tetragonal Cd<sub>4</sub>SnSiO<sub>8</sub> [I-4, no. 82] | PBEsol | m<sub>e</sub>*: 0.23 m₀
monoclinic RbNaCdO<sub>2</sub> [C2/m, no. 12] | MVS (remark: doubtful) | hole effective mass m<sub>h</sub>* harmonically averaged over directions: 1.250 m₀
In2Ga3As4Sb [R3m], -2% biaxial strain in the (0001) plane | r2SCAN | energy relative to the unstrained structure: 8.733 meV/atom | average in-plane normal stress (+ tensile, − compressive): -2.734 GPa
orthorhombic Rb<sub>2</sub>P<sub>5</sub>N [Fmmm, no. 69] | PET-OMat-S+D3(BJ) (machine-learned potential) | maximum zone-centre phonon frequency ω<sub>max</sub> of the modelled cell: 1258 cm-1
AgF2 [P21/c] | PBEsol | calculated bandgap energy: 0.00 eV [experiment: AgF2 (alpha-AgF2, Pbca): band gap = 2.2 eV (ceramic, spectroscopic ellipsometry)]
Hg4SeTe3 [R-3m] | PBEsol | volumetric mass density: 10.11 g cm⁻³ | average nearest-neighbor distance ⟨d<sub>NN</sub>⟩: 2.940 Å | cell length a: 4.187 Å | lattice parameter c: 41.03 Å | average of the 6 shortest interatomic distances from the Hg site: 2.962 Å
NiAs-type TiAs [P63/mmc], at 8 GPa | PBEsol | near-Fermi-level density of states (DOS, window half-width ≈ 0.2 eV): 0.773 states/eV per atom | mean Fermi velocity ⟨v<sub>F</sub>⟩: 3.164 10⁵ m/s | unscreened plasma energy averaged over polarisation directions: 3.639 eV | free-carrier plasma energy in the ab plane: 3.230 eV | Drude ħω_p (c-axis component): 4.343 eV | ρ<sub>0λ</sub> averaged over transport directions: 12.47 10⁻¹⁶ Ω m²
monoclinic Hf<sub>3</sub>ZrTa<sub>2</sub>Nb<sub>2</sub>Ge<sub>4</sub> [C2, no. 5] | PBEsol | near-Fermi-level density of states (DOS, window half-width ≈ 0.4 eV): 0.490 states/eV per atom | maximum zone-centre phonon frequency ω<sub>max</sub> of the modelled cell: 282.4 cm-1 | mixing enthalpy with respect to Immm Zr<sub>2</sub>TaNbGe<sub>2</sub> and Immm Hf<sub>2</sub>TaNbGe<sub>2</sub>: 0.289 meV/atom
tetragonal LaIr<sub>2</sub>Al<sub>2</sub>B [P4/mmm, no. 123] | HSE06 | near-Fermi-level density of states (DOS, window half-width ≈ 0.2 eV): 0.391 states/eV per atom
cubic MgHfIrIn [F-43m, no. 216] | r2SCAN | cell volume per atom: 18.1 A^3/atom
Sb5AsP6 [P31m] | r2SCAN+D4 | cell volume per atom: 27.2 A^3/atom
Ba2CdWO6 [I4/m] | LDA | lowest optical-branch frequency at the BZ center (negative for an imaginary mode): 45.11 cm-1